Formula	Space group	Case	Functional	Remark	Highest zone-center phonon [cm-1]	expt.
SnGe₂Si₃N₈	#6	-	PET-OMat-S (machine-learned potential)	without LO-TO splitting	1016	-
ordered Ga₀.₅Al₀.₅Sb	#156	-	r2SCAN	without LO-TO splitting	320	-
HfTaSiO₆	#44	-	SevenNet-0 (machine-learned potential)	without LO-TO splitting	712	-
carbon (C)	#166	uniaxially strained by +1% along [112̄0]	rVV10	without LO-TO splitting	1546	unstrained C (diamond, Fd-3m): highest zone-centre phonon = 1332 cm⁻¹ (single crystal, Raman)
HfSiO4	I41/amd	+1.12% shear strain between [100] and [001]	r2SCAN	without LO-TO splitting	1027	unstrained HfSiO4 (I41/amd): highest zone-centre phonon = 1022 cm⁻¹ (powder, Raman spectroscopy)
boron nitride (BN)	#187	ε_biax = +2% in the (0001) plane, all other strains zero	rev-vdW-DF2	without LO-TO splitting	1242	unstrained BN (hexagonal, P63/mmc): highest zone-centre phonon = 1370 cm⁻¹ (Lorentz oscillator parameters from literature infrared data)
BAlAsBi	#160	-	PET-OMat-S (machine-learned potential)	without LO-TO splitting	579	-
ordered Sn₀.₅Si₀.₅O₂	#65	ε_biax = +3% in the (001) plane, all other strains zero	CHGNet 0.3.0 (machine-learned potential)	without LO-TO splitting	787	-